First-principles data

r²SCAN run on Ba2ZrTiO6 [P4/mmm, #123] finished: cell volume per atom = 13.8 Å³/atom
MACE-MPA-0 (machine-learned potential) run on SnS2 [I-42d, #122] finished: cell volume per atom = 29.7 Å³/atom
LAK run on fcc Pt finished: cell volume per atom = 16.0 Å³/atom [lab value: volume 15.09 Å³/atom (diffraction)]
r²SCAN run on CaPbZrHfO6 [R3m] finished: cell volume per atom = 14.2 Å³/atom